Computed values

Calculations on BaAg2SiTeS2Se (P1) with DFT (r2SCAN) yield an electron effective mass m* of 0.50 m₀.
Calculations on tetragonal rutile VO₂ (-2.25% uniaxial strain along [110], other dimensions held) with revTPSS yield a density of states N(E) averaged over approximately EF ± 0.2 eV of 0.460 states/eV per atom, a spin polarization P close to the Fermi level of 99.68 % and a max. atomic spin moment ms of 1.058 Bohr magnetons.
With SevenNet-0 (machine-learned potential), we obtain for PbIn₂SnO₆ (No. 148) an elastic stiffness c44 of 22.09 GPa, a Poisson's ratio νH in the Hill approximation of 0.306, a longitudinal wave speed cL in a polycrystal of 4.463 km/s, a transverse sound velocity vt of the polycrystalline aggregate of 2.361 km/s and an elastic Debye temperature θD of 309.4 K.
With PET-OMat-S (machine-learned potential), we obtain for Co4RhNi (P-6m2) an elastic stiffness c44 of 85.89 GPa, a Poisson's ratio νH in the Hill approximation of 0.248, a longitudinal wave speed cL in a polycrystal of 5.650 km/s, a transverse sound velocity vt of the polycrystalline aggregate of 3.270 km/s and an elastic Debye temperature θD of 478.6 K.
With r²SCAN+D3(BJ), we obtain for SrPtCl₆ (No. 166) (remark: doubtful) a directionally averaged hole effective mass (harmonic mean) of 3.031 m₀.
Experiment gives unstrained ScSe (Fm-3m) a volume of 20.09 Å³/atom (diffraction). With WC, we obtain for B1 ScSe (-4.5% biaxial strain in the (111) plane) a volume per atom of 19.0 Å³ per atom.
Calculations on SrNiF6 (R-3) with LDA+U yield an electron effective mass m* of 3.02 m₀.
Calculations on Sc3Rh2Pt (P4/mmm) (-3% biaxial strain in the (001) plane, other dimensions held) with v2-sregTM (remark: doubtful: the k-mesh, or the interpolation on it, may be too coarse) yield a density of states N(E) averaged over approximately EF ± 0.2 eV of 0.416 states/eV per atom.
Calculations on ZrPtS₄ (No. 10) (+1% uniaxial strain along [001]) with rVV10 (remark: doubtful) yield a directionally averaged hole effective mass (harmonic mean) of 0.646 m₀.
Calculations on BaSr₂PdO₅ (No. 71) with PET-MAD-S 1.6 (machine-learned potential) yield a volume per atom of 15.3 Å³ per atom.
Calculations on BaMn₂Al₂ (No. 139) (on the lattice of BaMn2Sn2) with hybrid DFT (HSE06) yield a density of states N(E) averaged over approximately EF ± 0.2 eV of 0.602 states/eV per atom and a max. atomic spin moment ms of 4.716 Bohr magnetons.
Calculations on Au₅Al₂ (No. 139) (at 2.5 GPa) with AM05 yield a density of states N(E) averaged over approximately EF ± 0.2 eV of 0.272 states/eV per atom.